[r2SCAN+rVV10] SrThI6 in P-31c: volume = 47.0 A^3/atom
[r2SCAN+rVV10] trigonal cadmium tin chloride CdSnCl6 in P312: volume = 24.2 A^3/atom
[DFT (r2SCAN)] orthorhombic intermetallic Er2Pt in Pnma: volume = 23.9 A^3/atom [experiment: volume = 23.92 Å³/atom (diffraction)]
[DFT (PBE)] cubic intermetallic NaScPd2 in Fm-3m: volume = 17.9 A^3/atom
[DFT (r2SCAN)] trigonal intermetallic Ni4Ga5Sn in P3m1: volume = 14.3 A^3/atom
[r2SCAN+rVV10] tetragonal mercury thorium vanadium oxide HgThV2O8 in I-4m2: volume = 14.1 A^3/atom
[r2SCAN+rVV10] Cu2Si2S5 in C2: volume = 18.4 A^3/atom
[DFT (r2SCAN)] monoclinic BrNdS in P21/c: volume = 28.6 A^3/atom [experiment: volume = 27.81 Å³/atom (diffraction)]